DFT results

At the DFT-r2SCAN level, tetragonal PdRh2NiMn4 (I4/mmm) shows a magnetic moment of 2.3 μB/atom. According to DFT-r2SCAN, tetragonal MnS (I4/mmm) has a magnetic moment of 0.0 μB/atom. At the r2SCAN+rVV10 level, Eu2H(BO3) (C2/m) shows a formation energy of -2.5 eV/atom. At the r2SCAN fit to orders, Monte Carlo level, monoclinic IrCaO4 (P2/c) (transition: Néel) shows a Néel temperature by the fit to orders of 370 K. At the r2SCAN with spin-orbit coupling level, orthorhombic PbRbF3 (Pnma) shows a spin splitting at the valence edge in r2SCAN of 0.000 meV, a Rashba coefficient of the valence edge in r2SCAN of 0.00 eV Å, a spin splitting at the conduction edge in r2SCAN of 0.000 meV, a Rashba coefficient of the conduction edge in r2SCAN of 0.00 eV Å and a valley splitting of the valence edge in r2SCAN of 0.000 meV. According to r2SCAN+rVV10, RbVSe2 (P-1) has a density of 4.03 g/cm³, an energy above competing phases of 65 meV/atom and a cohesive energy of 3.93 eV/atom. At the a Pourbaix diagram (r2SCAN+U, with tabulated energies of ions and oxides) level, Co2CdO4 spinel shows a largest share of its atoms other than O and H that dissolve or leave as gas at pH 14 from 0.6 to 1.5 V of 100 %, a volume of the solids with oxygen that it turns into where it is least stable at pH 14 from 0.6 to 1.5 V, over its own of 0.0 and a largest driving force to decompose in water at pH 14 from 0.6 to 1.5 V of 0.05 eV per atom. According to a test of r2SCAN+U's magnetic order (no splitting calculated), monoclinic NiNaO2 (P2_1/c) has a mean altermagnetic splitting in HSE06 of 0.000 eV. According to DFT-PBE, hexagonal CuNi2Mn2Th (P6/mmm) has a formation energy of -0.1 eV/atom. At the rev-vdW-DF2 level, ErI3 (R-3) (remark: 4f moments left out) shows a magnetic moment of 0.0 μB/atom. At the DFT-r2SCAN level, hexagonal PrNa3O3 (P6_3/mmc) shows a density of 3.67 g/cm³. According to r2SCAN+U+rVV10, WNCl2 (Cmcm) has a magnetic moment of 0.0 μB/atom. At the DFT-r2SCAN level, VRhAs (Pnma) shows a volume of 15 Å³/atom. At the DFT-PBE level, orthorhombic TcCaO3 (Pnma) shows a largest atomic moment of 1.33 μB, a magnetisation of 0.00 T and a lead of parallel spins over the best other order of -245 meV per magnetic atom. According to G0W0 from r2SCAN (with r2SCAN's spin-orbit coupling added), RbOCN (Pbcm) has a theoretical least direct gap by G0W0 with spin-orbit coupling of 8.23 eV and a theoretical excess of the least direct gap over the band gap by G0W0 with spin-orbit coupling of 0.00 eV. According to DFT-PBE, Cs3TlTeS (P-1) has a volume of 47 Å³/atom.